Computed values

DFT-PBEsol run on Hf1 Mg1 N2 in I4̄2d (remark: without LO-TO splitting) finished: maximum zone-center phonon frequency (no LO-TO splitting) = 756 1/cm
PBE+D3(BJ) run on Cl8 Sc1 Ta1 in P2 (remark: without LO-TO splitting) finished: maximum zone-center phonon frequency (no LO-TO splitting) = 406 1/cm
PET-OMat-S (machine-learned potential) run on K2 O4 W1 in Fd3̄m (remark: without LO-TO splitting) finished: maximum zone-center phonon frequency (no LO-TO splitting) = 869 1/cm; vs expt.: K2 O4 W1 (C2/m): highest zone-centre phonon 927 cm⁻¹ (powder, Raman spectroscopy)
DFT-PBEsol run on cubic PbHfO₃ in Pm3̄m, P = 3 GPa (remark: without LO-TO splitting) finished: maximum zone-center phonon frequency (no LO-TO splitting) = 603 1/cm
SevenNet-l3i5 (machine-learned potential) run on InGa2Al2P5 in Imm2 (remark: without LO-TO splitting) finished: maximum zone-center phonon frequency (no LO-TO splitting) = 397 1/cm
PET-MAD-S 1.6 (machine-learned potential) run on Li3 Zn1 in I4/mmm (remark: without LO-TO splitting) finished: maximum zone-center phonon frequency (no LO-TO splitting) = 383 1/cm
PET-OMat-S (machine-learned potential) run on WMo in Cmmm (remark: without LO-TO splitting) finished: maximum zone-center phonon frequency (no LO-TO splitting) = 240 1/cm
PET-OMat-S (machine-learned potential) run on N2 V1 W1 in P6₃/mmc (remark: without LO-TO splitting) finished: maximum zone-center phonon frequency (no LO-TO splitting) = 666 1/cm